Computed values

## NiPtCoFe (space group #47), (001) biaxial strain, ε = -0.75%
SevenNet-l3i5 (machine-learned potential) results
volume: 12.2 Å³/atom

## face-centered cubic Ta
CHGNet 0.3.0 (machine-learned potential) results
volume: 18.8 Å³/atom
expt.: Ta (P-421m): volume 18.41 Å³/atom (diffraction)

## face-centered cubic Rh, at a pressure of 2.5 GPa
MEAM (force field) results
volume: 13.6 Å³/atom
expt.: Rh (Fm-3m) at ambient pressure: volume 13.75 Å³/atom (diffraction)

## ZnLi₃ (space group #225)
PW91 results
volume: 16.5 Å³/atom

## vacancy-ordered double perovskite K2TiCl6 (space group Fm-3m), -0.8% uniaxial strain along [110]
PBEsol results
volume: 25.4 Å³/atom
expt.: unstrained K2TiCl6 (Fm-3m): volume 26.08 Å³/atom (diffraction)

## ordered Zn₀.₂₅Cd₀.₇₅O (space group #215), (111) biaxial strain, ε = +1%
PBE results
volume: 15.9 Å³/atom

## GaBNAs (space group #160), at a pressure of 2 GPa
LDA results
volume: 12.5 Å³/atom

## AgCu2Sn (space group Pm), +2.4% uniaxial strain along [001]
PET-OMAD-S (machine-learned potential) results
volume: 15.4 Å³/atom